{"compound": "Cd6S5Se", "space_group": "#8", "method": "MACE-MPA-0 (machine-learned potential)", "isotropic shear modulus μ (Hill approximation) [GPa]": 14.67, "Hill-averaged Young's modulus [GPa]": 40.01, "Poisson's ratio (Voigt–Reuss–Hill average)": 0.363}
{"compound": "MnFeNi", "space_group": "I4mm", "method": "MEAM (force field)", "isotropic shear modulus μ (Hill approximation) [GPa]": 53.99, "Hill-averaged Young's modulus [GPa]": 145.7, "C11 [GPa]": 264.0, "C12 [GPa]": 83.80, "C13 [GPa]": 136.6, "C33 [GPa]": 211.1, "experimental value": "MnFeNi (alloy, Fm-3m): shear modulus 76.1 GPa (293 K)"}
{"compound": "AlGa3P4", "space_group": "P-43m", "method": "PET-OMAD-S+D3(BJ) (machine-learned potential)", "isotropic shear modulus μ (Hill approximation) [GPa]": 44.60, "Hill-averaged Young's modulus [GPa]": 113.9, "C11 [GPa]": 124.2, "C12 [GPa]": 65.28, "C44 [GPa]": 58.87}
{"compound": "Bi4S5Te", "space_group": "C2/m", "method": "PET-OMat-S+D3(BJ) (machine-learned potential)", "isotropic shear modulus μ (Hill approximation) [GPa]": 18.83, "Hill-averaged Young's modulus [GPa]": 47.91, "maximum phonon frequency at Γ (simulation cell) [1/cm]": 255.9}
{"compound": "HfTi4N5", "space_group": "Immm", "method": "PET-MAD-S 1.6 (machine-learned potential)", "isotropic shear modulus μ (Hill approximation) [GPa]": 147.3, "Hill-averaged Young's modulus [GPa]": 367.4, "experimental value": "Ti0.8Hf0.2N (alloy, Fm-3m): Young's modulus 447 GPa (film, Berkovich nanoindentation)"}
{"compound": "In3Ga4AlSe8", "space_group": "#156", "method": "PET-OMat-S+D3(BJ) (machine-learned potential)", "isotropic shear modulus μ (Hill approximation) [GPa]": 17.40, "Hill-averaged Young's modulus [GPa]": 43.82, "C11 [GPa]": 81.16, "C12 [GPa]": 26.41, "C13 [GPa]": 10.51, "C33 [GPa]": 39.19}
{"compound": "InGa4Al3Sb6As2", "space_group": "Pm", "method": "PET-OMat-S (machine-learned potential)", "isotropic shear modulus μ (Hill approximation) [GPa]": 28.26, "Hill-averaged Young's modulus [GPa]": 70.81, "maximum phonon frequency at Γ (simulation cell) [1/cm]": 317.7, "ΔH_mix relative to InGa4Al3As8 (Pm) and InGa4Al3Sb8 (Pm) [meV/atom]": 12.93}
{"compound": "PtAs2", "space_group": "Pa-3", "method": "GGA-PBEsol", "isotropic shear modulus μ (Hill approximation) [GPa]": 91.73, "Hill-averaged Young's modulus [GPa]": 229.9, "C11 [GPa]": 325.0, "C12 [GPa]": 70.47, "C44 [GPa]": 73.52, "Poisson's ratio (Voigt–Reuss–Hill average)": 0.253}